{"compound": "barium cobalt oxide Ba2Co2O5", "space_group": "Cc", "method": "r2SCAN+U", "max. atomic moment [μ_B]": 2.66, "μ_0M_s [T]": 0.00, "energy of the lowest non-ferromagnetic order relative to the ferromagnetic state [meV per magnetic atom]": -177.2}
{"compound": "scandium osmium silicide ScOsSi", "space_group": "Pnma", "method": "DFT-r2SCAN", "G [GPa]": 61.1, "tensile modulus [GPa]": 165}
{"compound": "AlPCl8", "space_group": "P-4", "method": "DFT-PBE", "cell volume per atom [Å3/atom]": 40.1}
{"compound": "zinc iron ruthenium oxide ZnFe2RuO6", "space_group": "R3", "method": "DFT-r2SCAN", "remark": "the magnetic order is undecided", "max. atomic moment [μ_B]": 3.73, "μ_0M_s [T]": 0.23}
{"compound": "sodium iron sulfide Na9Fe3S8", "space_group": "Cm", "method": "DFT-r2SCAN", "cell volume per atom [Å3/atom]": 22.5}
{"compound": "orthorhombic CaCl2", "space_group": "Pnnm", "method": "DD-RSH-CAM", "calculated DD-RSH-CAM Eg(min. direct) − Eg(fundamental) [eV]": 0.00}
{"compound": "MgIn2Zr2S8", "space_group": "Imm2", "method": "DFT-r2SCAN", "cell volume per atom [Å3/atom]": 23.5}
{"compound": "TcRhGeAs", "space_group": "P21/m", "method": "DFT-r2SCAN", "crystal density [g/cm^3]": 9.45, "cohesion energy [eV atom⁻¹]": 4.97, "electronic density of states at the Fermi level N(EF) [per eV per atom]": 0.51}
{"compound": "calcium ruthenium hydride Ca2RuH4", "space_group": "P42/mnm", "method": "r2SCANh", "formation energy per atom [eV atom⁻¹]": -0.60}
{"compound": "lutetium platinum arsenide LuPtAs", "space_group": "P63/mmc", "method": "DFT-r2SCAN", "cell volume per atom [Å3/atom]": 19.4}
{"compound": "manganese iron silicide MnFe4Si3", "space_group": "Im-3m", "experiment": "MnFe4Si3 (alloy, P63/mcm): saturation moment per atom = 0.9523 μB (20 K, vibrating-sample magnetometry)", "method": "DFT-PBE", "magnetic moment per atom [μ_B/atom]": 0.38}
{"compound": "lanthanum magnesium titanium oxide La2MgTiO6", "space_group": "R-3", "method": "DFT-HSE06", "calculated energy gap [eV]": 4.97}
{"compound": "scandium ruthenium boride ScRuB2", "space_group": "Pnma", "method": "DFT-r2SCAN", "formation energy per atom [eV atom⁻¹]": -0.76}
{"compound": "potassium thallium iron oxide K2TlFe3O6", "space_group": "P1", "method": "DFT-r2SCAN", "magnetic moment per atom [μ_B/atom]": 0.00}
{"compound": "lithium iron oxide Li2FeO4", "space_group": "I-42d", "method": "DFT-PBE", "max. atomic moment [μ_B]": 1.13, "μ_0M_s [T]": 0.00, "energy of the lowest non-ferromagnetic order relative to the ferromagnetic state [meV per magnetic atom]": -37}
{"compound": "Sr3SiO4I2", "space_group": "C2/c", "method": "DFT-PBE", "magnetic moment per atom [μ_B/atom]": 0.00}
{"compound": "Pd-Pb-Sn compound Pd2PbSn3", "space_group": "R3m", "system": "pair: Pb Sn", "method": "a learned potential, in random cells that it relaxed and DFT didn't", "ordering energy E_ord calculated with an ML potential [meV per atom]": -3}
{"compound": "cesium nickel chromium fluoride CsNiCrF6", "space_group": "Imma", "method": "r2SCAN+U", "cell volume per atom [Å3/atom]": 15.2}
{"compound": "lanthanum titanium ruthenium oxide LaTiRuO6", "space_group": "P42/m", "method": "DFT-r2SCAN", "calculated minimum direct energy gap [eV]": 0.38}
{"compound": "CrAsO4", "space_group": "P21/c", "experiment": "CrAsO4 (phase not stated): formation enthalpy = -1062.1 kJ/mol (298.15 K)", "method": "r2SCAN+U", "formation energy per atom [eV atom⁻¹]": -1.83}
{"compound": "Li2EuSiS4", "space_group": "I-42m", "method": "DFT-r2SCAN", "remark": "the magnetic order is undecided", "max. atomic moment [μ_B]": 6.88, "μ_0M_s [T]": 0.51, "energy of the lowest non-ferromagnetic order relative to the ferromagnetic state [meV per magnetic atom]": 0.0}
{"compound": "CsAl(SO4)2", "space_group": "P-3", "method": "DFT-HSE06", "calculated minimum direct energy gap [eV]": 7.95}
{"compound": "TaOS", "space_group": "Pmmn", "method": "r2SCAN+rVV10", "crystal density [g/cm^3]": 7.45, "cohesion energy [eV atom⁻¹]": 6.57, "electronic density of states at the Fermi level N(EF) [per eV per atom]": 0.255}
{"compound": "cubic SrSnO3", "space_group": "Pm-3m", "experiment": "SrSnO3 (perovskite, Pnma): density = 6.434 g/cm³ (from unit-cell volume)", "method": "DFT-r2SCAN", "crystal density [g/cm^3]": 6.31, "cohesion energy [eV atom⁻¹]": 5.16}
{"compound": "Cs2CaCl4", "space_group": "Pbam", "method": "r2SCAN+rVV10", "calculated energy gap [eV]": 5.36}
{"compound": "AgIn2AsTe2", "space_group": "I-4m2", "method": "r2SCAN+rVV10", "bulk elastic modulus [GPa]": 49}
{"compound": "HgIn2S4 thiospinel", "experiment": "smallest direct gap = 1.75 eV (optical reflection)", "method": "DFT-r2SCAN", "calculated minimum direct energy gap [eV]": 1.20}
{"compound": "strontium scandium ruthenium oxide Sr2ScRuO6", "space_group": "P21/c", "method": "DFT-r2SCAN", "energy released on CO2 uptake [eV per molecule]": 1.37, "first-step gravimetric CO2 capacity [%]": 15.8}
{"compound": "iron nitride FeN2", "space_group": "Pnnm", "method": "DFT-PBE", "max. atomic moment [μ_B]": 0.20, "μ_0M_s [T]": 0.00, "abs(P(EF)) [%]": 0.0, "energy of the lowest non-ferromagnetic order relative to the ferromagnetic state [meV per magnetic atom]": 0.0}
{"compound": "cesium thallium titanium oxide CsTlTiO3", "space_group": "Cmcm", "method": "DFT-r2SCAN", "high-frequency dielectric constant ε∞ (r2SCAN)": 4.04}
{"compound": "Cs2TlF5", "space_group": "C2/m", "method": "G0W0@r2SCAN (with r2SCAN's spin-orbit coupling added)", "smallest direct bandgap in single-shot GW (G₀W₀) with spin–orbit effects [eV]": 6.81, "calculated ΔEg (direct minus fundamental, SOC-corrected G0W0) [eV]": 0.00}
{"compound": "BiSI", "space_group": "F-43m", "experiment": "BiSI (Pnma): volume = 29.62 Å³/atom (diffraction)", "method": "DFT-r2SCAN", "cell volume per atom [Å3/atom]": 38.2}